## Na2ZnGe2Se6 (I4/mcm)
MS2 results
a: 7.815 Å
c-axis lattice parameter: 18.767 Å
observed: a = 7.757, c = 18.734 Å (293 K, diffraction)

## orthorhombic GeS2 (Fdd2)
B3LYP results
remark: it relaxed far from the starting structure
a: 11.116 Å
unit-cell parameter b: 23.290 Å
c-axis lattice parameter: 8.588 Å
observed: a = 11.66, b = 22.34, c = 6.86 Å (diffraction, on the paper's own axes)

## O3Pb2 (P21/c)
PBE0 results
a: 7.606 Å
unit-cell parameter b: 5.649 Å
c-axis lattice parameter: 7.875 Å
interaxial angle β: 112.93 °

## PrAlO3 (R-3c)
r2SCANh results
a: 5.341 Å
c-axis lattice parameter: 12.967 Å
observed: a = 5.334, c = 12.97 Å (rhombohedral, hexagonal cell)

## Cs2Ge3MgSe8 (P212121)
vdW-DF-cx results
a: 7.646 Å
unit-cell parameter b: 12.486 Å
c-axis lattice parameter: 17.828 Å
observed: a = 7.663, b = 12.724, c = 17.772 Å (293 K, diffraction, on the paper's own axes)

## Sc5Ge3 (P63/mcm)
HSEsol results
a: 7.868 Å
c-axis lattice parameter: 5.837 Å
observed: a = 7.939, c = 5.883 Å (Mn5Si3 type, x-ray diffraction)

## Pd2TiIn (Fm-3m)
r2SCAN+D4 results
a: 6.385 Å
observed: a = 6.365 Å

## LiBaB9O15 (R-3c)
vdW-DF3-opt2 results
a: 10.986 Å
c-axis lattice parameter: 17.117 Å
observed: a = 10.982, c = 17.067 Å (diffraction)

## MgO (Fm-3m)
SCAN results
a: 4.185 Å
observed: a = 4.2 Å (fcc)

## Cl5Ta (C2/m)
PBE results
a: 20.511 Å
unit-cell parameter b: 19.087 Å
c-axis lattice parameter: 6.633 Å
interaxial angle β: 91.37 °

## Fe4P12Pr (Im-3)
HSEsol results
a: 7.693 Å
observed: a = 7.813 Å (diffraction)

## B1 NY
PBEsol results
a: 4.858 Å
observed: a = 4.877 Å (diffraction)

## Heusler GeMnRu2
BEEF-vdW results
a: 6.023 Å
observed: a = 5.985 Å (L21, 298 K)

## A15 Nb3Sn (Pm-3n)
HSE06 results
a: 5.279 Å
observed: a = 5.29 Å (A15, annealed at 1200 C)

## Ba4Cl2Ge3S9 (P63)
r2SCAN-L results
a: 9.865 Å
c-axis lattice parameter: 12.114 Å
observed: a = 9.82, c = 12.054 Å (hexagonal)

## Cs2Hg3I8 (Cm)
r2SCAN+D4 results
a: 7.437 Å
unit-cell parameter b: 22.110 Å
c-axis lattice parameter: 7.789 Å
interaxial angle β: 109.92 °

## rock-salt SnTe (Fm-3m)
PBEsol results
a: 6.284 Å
observed: a = 6.298 Å (cubic)

## BO2Rb (R-3c)
B3LYP results
a: 13.269 Å
c-axis lattice parameter: 8.076 Å
observed: a = 13.21, c = 7.78 Å

## ferroelectric LiTaO3 (R3c)
rVV10 results
a: 5.187 Å
c-axis lattice parameter: 13.960 Å
observed: a = 5.154, c = 13.781 Å (single crystal, 298 K, congruent composition)

## chalcopyrite CuAlSe2 (I-42d)
r2SCAN0 results
a: 5.607 Å
c-axis lattice parameter: 10.993 Å
observed: a = 5.602 Å (chalcopyrite)

## As2O5 (P212121)
rev-vdW-DF2 results
a: 4.683 Å
unit-cell parameter b: 8.502 Å
c-axis lattice parameter: 8.761 Å
observed: a = 4.626, b = 8.449, c = 8.646 Å (diffraction, on the paper's own axes)

## Pd2Si (P-62m)
revTPSS results
a: 6.499 Å
c-axis lattice parameter: 3.406 Å
observed: a = 6.493 Å (Fe2P type)

## defect chalcopyrite CdGa2S4 (I-4)
r2SCAN results
a: 5.599 Å
c-axis lattice parameter: 10.204 Å
observed: a = 5.577, c = 10.08 Å (defect chalcopyrite, 298 K)

## BaGa2Ge2O8 (P21/c)
HSEsol results
a: 8.714 Å
unit-cell parameter b: 9.875 Å
c-axis lattice parameter: 9.336 Å
interaxial angle β: 90.38 °

## EuLiPSe4 (Ama2)
vdW-DF3-opt2 results
a: 9.712 Å
unit-cell parameter b: 9.797 Å
c-axis lattice parameter: 7.269 Å
observed: a = 10.559, b = 10.415, c = 6.492 Å (crystal structure refinement, on the paper's own axes)

## O3Sm2 (C2/m)
AM05 results
a: 14.165 Å
unit-cell parameter b: 3.596 Å
c-axis lattice parameter: 8.810 Å
interaxial angle β: 100.00 °
observed: a = 14.16, b = 3.621, c = 8.84 Å (powder X-ray diffraction, on the paper's own axes)

## PbRh (P6/mmm)
PBEsol results
a: 5.661 Å
c-axis lattice parameter: 4.452 Å
observed: a = 5.678, c = 4.428 Å (diffraction)

## bütschliite C2CaK2O6
PBE results
a: 5.433 Å
c-axis lattice parameter: 18.624 Å
observed: a = 5.38, c = 18.12 Å (X-ray diffraction)

## KTP-type O5PRbTi
optB88-vdW results
a: 13.024 Å
unit-cell parameter b: 6.545 Å
c-axis lattice parameter: 10.577 Å
observed: a = 12.963, b = 6.503, c = 10.562 Å (293 K, diffraction, on the paper's own axes)

## IrS2 (Pnma)
r2SCAN-L results
a: 20.088 Å
unit-cell parameter b: 3.596 Å
c-axis lattice parameter: 5.686 Å
observed: a = 19.791, b = 3.567, c = 5.624 Å (diffraction, on the paper's own axes)

## spinel N4Sn3 (Fd-3m)
BEEF-vdW results
a: 9.161 Å
observed: a = 9.037 Å (γ, spinel)

## C14 Mn2Ta
BEEF-vdW results
a: 4.829 Å
c-axis lattice parameter: 7.953 Å
observed: a = 4.86, c = 7.94 Å (MgZn2 type (C14))